Formula  Symmetry  Method  Average volume per atom [Å3/atom]  lab value
PdCoRb2F6  Fm-3m, #225  r²SCANh  14.8  -
sodium hexafluorophosphate  Fm-3m, #225  PBE0  15.1  volume 13.79 Å³/atom (diffraction)
double perovskite strontium nickel molybdate  I4/m, #87  r2SCAN  12.1  volume 12.16 Å³/atom (diffraction)
zeta-diniobium pentoxide  -  PBE  12.5  volume 11.91 Å³/atom (diffraction)
CdCuZr8  P4/mmm, #123  r²SCAN+rVV10  21.4  -
NiPO4  Cmcm  r²SCAN+rVV10  9.8  -
Nb4OsN3H2  P-6m2, #187  r2SCAN  10.1  -
ZrCoCl5F  P1, #1  r²SCAN+U  25.6  -
O3-VLiO2  -  r²SCAN+U  8.9  -
WCrO3  R-3, #148  r²SCAN+U  10.2  -
Pd5KAs3  Cmcm, #63  r2SCAN  18.7  -
BaZrSe3  Cmcm  r²SCAN+rVV10  27.4  -